When Mg2ZnO3 [Cmcm] is calculated with r2SCAN, without spin-orbit coupling, over all directions, the average electron effective mass is 0.33 m_0.
When the (10-2) face of CoNi3Si4 [P21/m] (non-spin-polarized) is calculated with r²SCAN, the surface formation energy is 2.18 J/m².
When BaCoS2 [P21/m] is calculated with r²SCAN, the ΔEf is -1.42 eV/atom.
We ran r²SCAN on the (001) face of Ru2PtAl4 [I4/mmm] and found that its surface formation energy is 1.56 J/m².
When the (001) face of Sc2ZrMoN4 [Pmmn] is calculated with RPBE, the RPBE adsorption energy of CO is -1.54 eV.
When BiAlO3 [Pmc21] is calculated with r²SCAN, the ΔEf is -2.27 eV/atom.
When the (011) face of Mn2C [Pnnm] is calculated with r²SCAN, the workfunction is 3.56 eV.
As measured, SrCeO3 (Pnma) has a formation enthalpy of -1687 kJ/mol (298.15 K, solution calorimetry in HCl + KI). We ran a learned potential, on a structure that the potential relaxed and DFT didn't on strontium cerate (SrCeO3) [R3c] and found that its V_MLIP (MLIP-relaxed geometry, not DFT-relaxed) is 15.96 A^3/atom, its MLFF formation energy E_form of the MLFF-optimised structure without DFT re-optimisation is -3.491 eV/atom and its energy relative to competing phases from a machine-learning potential, on a geometry optimized with the potential but not with DFT is 49 meV/atom.
When the (311) face of Hf2TaOs [Fm-3m] is calculated with r²SCAN, the workfunction is 3.44 eV.
When tribarium silicate (Ba3SiO5) [I4/mcm] is calculated with r²SCAN, the ρ is 5.75 g/cm³, the energy relative to competing phases is -5 meV/atom and the E_coh is 5.93 eV/atom.
We ran QSGW on Mg3HgSe4 [Pmn21] and found that its Eg^dir (QSGW) is 3.73 eV.
When scandium(III) telluride (Sc2Te3) [R-3c] is calculated with HSE06, the calculated Eg is 0.99 eV.